1. orthorhombic ZrNiSi₂ (Pmn2₁): PET-OMat-S (machine-learned potential) bulk modulus 139 GPa
2. cubic ordered Al₀.₂₅In₀.₇₅N (P4̄3m): PET-OMat-S (machine-learned potential) bulk modulus 135 GPa
3. monoclinic ordered Zn₀.₇₅Cd₀.₂₅Te₀.₂₅Se₀.₅S₀.₂₅ (Cm): PET-OMAD-S (machine-learned potential) bulk modulus 58 GPa
4. rhombohedral CoIrNi₂Si₈ (R3̄m): r2SCAN bulk modulus 178 GPa
5. triclinic ordered Ga₂Se₁.₅S₁.₅ (P1): PET-MAD-S 1.6+D3(BJ) (machine-learned potential) bulk modulus 41 GPa
6. CoNiGeSi (P4mm): PET-OMat-S (machine-learned potential) bulk modulus 164 GPa
7. SrCaPBr (P4/mmm): PBEsol bulk modulus 44 GPa
8. trigonal GaAl₅N₆ (P31m): PBEsol bulk modulus 200 GPa
9. monoclinic Li₁₀PNCl₄ (Pm): MACE-MPA-0 (machine-learned potential) bulk modulus 29 GPa
10. orthorhombic Nb₃CN₂ (Immm): PET-OMat-S (machine-learned potential) bulk modulus 277 GPa
11. trigonal Sn₂GeSeTe₂ (P3m1): PET-MAD-S 1.6 (machine-learned potential) bulk modulus 28 GPa
12. Cu (Fm-3m): MEAM (force field) bulk modulus 142 GPa [observed: bulk modulus 140 GPa (293 K, soft)]
13. monoclinic ordered Be₂Zn₃Se₁.₅S₀.₅Te₃ (Pm): PET-MAD-S 1.6 (machine-learned potential) bulk modulus 55 GPa
14. triclinic RbAgIn₂Br₈ (P1̄): PET-OMat-S+D3(BJ) (machine-learned potential) bulk modulus 23 GPa
15. monoclinic ordered Sc₀.₁₂₅In₀.₁₂₅Al₀.₇₅N (Cm): PET-MAD-S 1.6 (machine-learned potential) bulk modulus 178 GPa
16. monoclinic YScAlN₃ (C2/c): PET-OMat-S (machine-learned potential) bulk modulus 180 GPa
17. monoclinic ordered GaP₀.₅Sb₀.₅ (C2): r2SCAN bulk modulus 67 GPa
18. trigonal FePtNi (P3m1): EAM (force field) bulk modulus 170 GPa
19. Ga5N4As (Cm): PET-MAD-S 1.6 (machine-learned potential) bulk modulus 149 GPa
20. zinc-blende GaSb (F-43m): PBE bulk modulus 45 GPa [observed: bulk modulus 57 GPa]
21. cubic Co₄AlFe₃ (Im3̄m): PBE bulk modulus 185 GPa
22. trigonal In₆PAs₃Sb₂ (P3m1): PET-OMat-S (machine-learned potential) bulk modulus 52 GPa
23. trigonal Al₅InN₆ (P31m): MACE-MPA-0 (machine-learned potential) bulk modulus 176 GPa
24. tetragonal LaGe₂NbO₈ (I4̄m2): MACE-MPA-0 (machine-learned potential) bulk modulus 156 GPa
25. CoCu3 (Pm-3m): MACE-MPA-0 (machine-learned potential) bulk modulus 141 GPa
26. Mg4SnGeSi2N8 (P1): PET-MAD-S 1.6 (machine-learned potential) bulk modulus 156 GPa
27. Hf2ZrCN (R3m): PET-OMat-S (machine-learned potential) bulk modulus 171 GPa
28. monoclinic In₆Te₅S (Cm): SevenNet-l3i5+D3(BJ) (machine-learned potential) bulk modulus 25 GPa
29. CuAu-ordered AgInSe₂ (P4̄m2): PBEsol bulk modulus 54 GPa [observed: AgInSe2 (chalcopyrite, I-42d): bulk modulus 42 GPa]
30. Sn2SiGeO8 (Pmmm): SevenNet-0 (machine-learned potential) bulk modulus 205 GPa
31. tetragonal CoPtPdNi (P4mm): EAM (force field) bulk modulus 196 GPa
32. L12 PtAu3 (Pm-3m): r2SCAN bulk modulus 179 GPa